Simulation summary

ilmenite-type MnGeO3
functional: r²SCAN
length of lattice vector a: 5.017 angstrom
c: 14.37 angstrom
mass per unit volume: 5.585 g/cm^3
mean nearest-neighbour distance: 1.919 angstrom
shortest center-to-vertex distance in the O coordination polyhedron: 1.878 angstrom
distance from O to its farthest first-shell neighbor: 2.085 angstrom
measured: a = 5.015, c = 14.324 Å (X-ray diffraction); MnGeO3 (orthopyroxene (enstatite type), Pbca): density 4.777 g/cm³ (X-ray lattice constants)

ordered Hf0.125Ti0.875Si (space group Pmmm), -0.8% uniaxial strain along [010]
functional: PBEsol
length of lattice vector a: 3.653 angstrom
unit-cell edge length b: 7.553 angstrom
c: 8.384 angstrom
mass per unit volume: 5.299 g/cm^3
mean nearest-neighbour distance: 2.617 angstrom
shortest center-to-vertex distance in the Si coordination polyhedron: 2.579 angstrom

AgSb2 (space group P21/c)
functional: PBEsol
length of lattice vector a: 6.850 angstrom
unit-cell edge length b: 5.915 angstrom
c: 9.203 angstrom
mass per unit volume: 6.771 g/cm^3
mean nearest-neighbour distance: 2.723 angstrom
conventional unit cell angle β: 112.4 deg

HfTa4C5 (space group C2/m)
functional: PBEsol
length of lattice vector a: 10.49 angstrom
unit-cell edge length b: 3.160 angstrom
c: 7.747 angstrom
mass per unit volume: 14.30 g/cm^3
mean nearest-neighbour distance: 2.221 angstrom
conventional unit cell angle β: 119.5 deg